At the r2SCAN-L level, orthorhombic Zn3Te2O (Cmc21) (remark: doubtful: it includes the strain energy of another functional's geometry) shows an enthalpy of formation of -0.77 eV per atom.
According to evGW0@r2SCAN, α-mercury(II) sulfide (+1.5% uniaxial strain along [0001], other dimensions held) has a computed smallest direct gap of 2.612 eV. Measurements on unstrained HgS (P3121) find a band gap of 2.1 eV (red form).
At the HSE level, Cu3AsSe2S2 (Cmm2) shows a V/N of 19.9 Å³/atom.
According to MACE-MPA-0 (machine-learned potential), Mn2SnSe4 (Cmmm) has a min. optical phonon freq. at Γ (imag. as negative) of 56.49 cm^-1.
According to SevenNet-l3i5 (machine-learned potential), L21 Fe2MnSi has a V/N of 10.9 Å³/atom. In the lab, it shows a volume of 10.92 Å³/atom (diffraction).
At the HSE level, trigonal Mg3Hg3Se5Te (P3m1) shows a computed energy band gap of 0.75 eV.
According to HSE, LiNaAl2S4 (I-4) has an enthalpy of formation of -1.37 eV per atom.
According to PBEsol+DMFT, orthorhombic W3Cr intermetallic (Cmmm) has a computed energy band gap of 0.00 eV.
According to HSE, BaCu2In (R-3m) has a V/N of 25.8 Å³/atom.
At the PET-OMAD-S (machine-learned potential) level, trigonal CsSnSb (cesium tin antimonide) (P3m1) (remark: doubtful: it relaxed to a cell whose proportions differ from the given one's by over 8%) shows an elastic constant C44 of 18.15 GPa, a Poisson's ratio (Voigt–Reuss–Hill average) of 0.281, an aggregate compressional wave velocity VP of 2.593 km s⁻¹, a polycrystalline transverse sound velocity of 1.433 km s⁻¹ and a Debye temperature from elastic constants of 139.3 K.
At the rMS-RPBEl level, TiIn (P21/m) shows a V/N of 19.3 Å³/atom.
According to HSE12, monoclinic La2AgF8 (lanthanum silver fluoride) (C2/m) has a V/N of 17.1 Å³/atom.
According to HSE, cubic YZrInGa intermetallic (F-43m) has a DOS near EF (about ±0.2 eV) of 1.009 states/eV per atom and a Fermi velocity averaged over the Fermi surface of 3.492 10⁵ m/s.
At the DD-r2SCANH level, Cs2ZnH4 (I4/mmm) shows a computed energy band gap of 3.39 eV.
According to r²SCAN, Ti2HfSb (P4/mmm) has a V/N of 19.2 Å³/atom.
At the r²SCAN level, chalcopyrite ZnSnP2 (I-42d) shows a V/N of 22.6 Å³/atom.
At the HSE level, Cu3AgCl4 (I-42m) (-0.8% biaxial strain in the (001) plane) shows a computed energy band gap of 2.18 eV.
At the HSE06+BSE level, tetragonal B2NP (I-42d) shows a n at 589 nm including e–h interaction of 2.799.
According to HISS, Nb2GaSb3 (P-4m2) has a DOS near EF (about ±0.2 eV) of 0.200 states/eV per atom, a VRH shear modulus G of 97.53 GPa, a Hill-averaged Young's modulus of 236.1 GPa, an elastic constant C11 of 241.9 GPa, an elastic constant C12 of 84.57 GPa and an elastic constant C13 of 62.96 GPa.
According to r2SCANh, Sr6Ca2N4Se (R3m) (+1.6% biaxial strain in the (0001) plane, other dimensions held) has a computed smallest direct gap of 0.932 eV.
At the PBEsol+DMFT level, monoclinic Ru2CoNi2 intermetallic (C2/m) shows a largest screened d-shell local moment in the paramagnetic phase of 1.216 μ_B, a largest instantaneous d-shell magnetic moment of 1.738 μ_B and a quasiparticle mass renormalization of 2.520.
At the HSE06+D3(BJ) level, rhombohedral germanium monophosphide (GeP) (R-3m) (remark: doubtful: it includes the strain energy of another functional's geometry) shows an energy per atom referenced to the P-3m1 structure of 1.77 meV/atom.
According to SevenNet-0 (machine-learned potential), orthorhombic Sr2IrO3 (strontium iridium oxide) (Immm) has a VRH shear modulus G of 40.50 GPa, a Hill-averaged Young's modulus of 106.7 GPa, a Poisson's ratio (Voigt–Reuss–Hill average) of 0.318, an aggregate compressional wave velocity VP of 4.531 km s⁻¹, a polycrystalline transverse sound velocity of 2.342 km s⁻¹ and a Debye temperature from elastic constants of 312.6 K.
At the LDA level, tetragonal Al7PSb6 (I-4m2) shows an orientationally averaged effective hole mass (harmonic average) of 0.193 m₀.